rhombohedral HgCu2Y2Te5 in R3m
functional: HSE06
calculated Eg^dir: 1.52 eV

rhombohedral lithium metaborate in R-3m
functional: r2SCANh
calculated E_gap: 5.93 eV
experimental value: LiBO2 (P21/c): optical gap = 7.56 eV (vacuum-UV transmission cutoff)

BaTcO3 in Pm-3m
functional: HSE06
largest atomic magnetic moment: 1.62 μ_B
net magnetization: 0.00 T
E(lowest non-FM order) − E(FM): -376 meV per magnetic atom

UO3 in I4/mcm
functional: r2SCAN
calculated E_gap: 2.10 eV
experimental value: UO3 (phase not stated): band gap = 2.3 eV

monoclinic AlEuCs3Te4 in C2
functional: PBE
calculated E_gap: 0.39 eV

monoclinic CoNiAc2O6 in C2/m, transition: Curie
functional: r2SCAN linear response, Monte Carlo
Curie temperature from linear-response exchange parameters: 271 K

U2VN4 in I4/mmm
functional: r2SCAN
enthalpy of formation: -1.45 eV/atom

rhombohedral VCsCl6 in R-3m
functional: r2SCAN+rVV10
density: 2.88 g/cc
E_coh: 3.26 eV/atom

orthorhombic SnCs2I2Cl2 in Pbam
functional: HSEsol
enthalpy of formation: -1.46 eV/atom

hexagonal Bi3Au2Pd in P63mc
functional: r2SCAN
density: 12.65 g/cc
signed distance to the hull of all other phases (positive above): 60 meV per atom
E_coh: 3.02 eV/atom
density of states at the Fermi level: 0.41 per eV per atom

ThRh2Ge2 in I4/mmm
functional: r2SCAN
calculated E_gap: 0.00 eV

monoclinic IrScLi3O6 in C2
functional: r2SCAN
largest atomic magnetic moment: 1.08 μ_B
net magnetization: 0.00 T
E(lowest non-FM order) − E(FM): -69 meV per magnetic atom

orthorhombic lithium thioantimonate in Pmn21
functional: TASK
calculated direct–fundamental bandgap difference (TASK): 0.02 eV

CsPbAlO4 in I-4
functional: PBE
enthalpy of formation: -1.70 eV/atom

CsCrP2S7 in C2
functional: PBE
total magnetic moment per atom: 0.00 μ_B/atom

tetragonal CuKF2 in I41/amd
functional: HSE06
calculated E_gap: 3.43 eV

monoclinic GaOHF2 in Cc
functional: HSE06
calculated Eg^dir: 6.02 eV

trigonal Sr2NaNI2 in P-3m1
functional: r2SCAN
enthalpy of formation: -1.33 eV/atom

cubic Re4Cr3CeO12 in Im-3
functional: r2SCAN+U
remark: the magnetic order is undecided
total magnetic moment per atom: 0.24 μ_B/atom

ilmenite-type magnesium metagermanate
functional: HSE06
total magnetic moment per atom: 0.00 μ_B/atom

cubic NiBa2PoO6 in Fm-3m
functional: r2SCAN+U
E(lowest non-FM order) − E(FM): -78.4 meV per magnetic atom

monoclinic AuRbBr3 in C2/m
functional: r2SCAN+rVV10
density: 5.35 g/cc
signed distance to the hull of all other phases (positive above): -6 meV per atom
E_coh: 2.78 eV/atom

orthorhombic AlV2 in Immm
functional: r2SCAN
largest atomic magnetic moment: 1.93 μ_B
net magnetization: 0.00 T
abs(P(EF)): 0.0 %

orthorhombic SnCu2Tl2S4 in Ibam
functional: HSE06
calculated Eg^dir: 1.59 eV